We ran r2SCAN on In2Te3 (Imm2) and found that its mass density is 5.45 g/cm³ and its cohesive energy (E_coh) is 2.77 eV atom⁻¹. Experimentally, In2Te3 (F-43m) has a cohesive energy of 2.72 eV per atom (heats of formation). Experimentally, In2Te3 (α, sphalerite, F-43m) has a density of 5.79 g/cm³. We ran HSE06 on Cs2MoO4 (Fd-3m) and found that its volume per atom is 22.8 Å3/atom. Experiment gives Cs2MoO4 (Pnma) a volume of 23.15 Å³/atom (diffraction). When NaGeOsO5 (C2/c) is calculated with r2SCAN+rVV10, the net magnetization is 0.00 μ_B/atom. When NbSiAs (P4/nmm) is calculated with r2SCAN+rVV10, the net magnetization is 0.00 μ_B/atom. When Mn₃Cu₄Be₂Bi (P4/nmm) is calculated with r2SCAN+rVV10, the mass density is 7.80 g/cm³, the E_hull (compound itself excluded from the hull) is 117 meV atom⁻¹, the cohesive energy (E_coh) is 3.70 eV atom⁻¹ and the density of states at the Fermi level is 0.44 per eV per atom. When TaB4 (P4/mbm) is calculated with PBE, the mass density is 7.95 g/cm³, the E_hull (compound itself excluded from the hull) is 539 meV atom⁻¹, the cohesive energy (E_coh) is 6.48 eV atom⁻¹ and the density of states at the Fermi level is 0.30 per eV per atom. When Cs₂RbScBr₆ (Fm3̄m) is calculated with r2SCAN+rVV10, the modulus of elasticity in shear is 6 GPa and the Young modulus is 15 GPa. When tantalum ditelluride (TaTe₂) (P3̄m1) is calculated with r2SCAN+D4, the mass density is 8.65 g/cm³, the E_hull (compound itself excluded from the hull) is 36 meV atom⁻¹ and the density of states at the Fermi level is 0.62 per eV per atom. As measured, TaTe2 (monoclinic, C2/m) has a density of 9.4 g/cm³ (298 K). We ran r2SCAN+U on NiMnFe₂O₆ (R3) and found that its net magnetization is 0.10 μ_B/atom. We ran r2SCAN on LiPd (P-6m2) and found that its formation energy from the elements is -0.41 eV atom⁻¹. We ran r2SCAN on La₂SnSe₄ (I4̄2d) and found that its formation energy from the elements is -1.76 eV atom⁻¹. When Mn₂Ge (P6̄2m) is calculated with r2SCAN, the EFM − E_min (minimum over collinear and non-collinear orders) is 0.0 meV per magnetic atom. We ran HSE06 on Th₃PaO₈ (R3̄m) and found that its volume per atom is 14.3 Å3/atom. We ran r2SCAN+U+rVV10 on MnFeO₂(OH)₂ (P1) (remark: the magnetic order is undecided) and found that its net magnetization is 0.00 μ_B/atom. When Fr₂TaOF₅ (Cm) is calculated with DD-r2SCANH with spin-orbit coupling, the offset of the lowest direct gap above the band gap computed with DD-r²SCANH is 0.04 eV. When GdNiSn (F4̄3m) is calculated with r2SCAN, the mass density is 8.36 g/cm³, the E_hull (compound itself excluded from the hull) is 70 meV atom⁻¹, the cohesive energy (E_coh) is 4.56 eV atom⁻¹ and the density of states at the Fermi level is 1.37 per eV per atom. We ran r2SCAN+U on TiVCl₂F₄ (P1) and found that its compression modulus is 38 GPa. When Nb2SnB (P63/mmc) is calculated with r2SCAN, the mass density is 7.98 g/cm³, the E_hull (compound itself excluded from the hull) is 29 meV atom⁻¹, the cohesive energy (E_coh) is 6.06 eV atom⁻¹ and the density of states at the Fermi level is 0.51 per eV per atom. We ran G0W0 from r2SCAN on La₂SeS₂ (Pnma) (start: r²SCAN) and found that its G0W0-corrected r2SCAN minimum direct band gap is 1.71 eV. We ran r2SCAN on LaFeN₂ (P3₁21) and found that its mass density is 6.26 g/cm³, its E_hull (compound itself excluded from the hull) is -85 meV atom⁻¹ and its cohesive energy (E_coh) is 5.56 eV atom⁻¹. We ran r2SCAN+U on beryllium molybdate (BeMoO₄) (I4̄) and found that its mass density is 2.46 g/cm³. When NiSeS (P2₁3) is calculated with r2SCAN, the spin polarisation of the current along its most favourable direction is 0.0 %, the largest altermagnetic band splitting is 0.00 eV, the mean altermagnetic band splitting is 0.000 eV and the energy by which the lowest altermagnetic ordering is favored over its best non-AM competitor is -6.1 meV per magnetic atom. We ran r2SCAN on W2N3 (P63/mmc) and found that its volume per atom is 11.5 Å3/atom. When γ-nickel(II) orthosilicate is calculated with HSE06, the net magnetization is 0.00 μ_B/atom.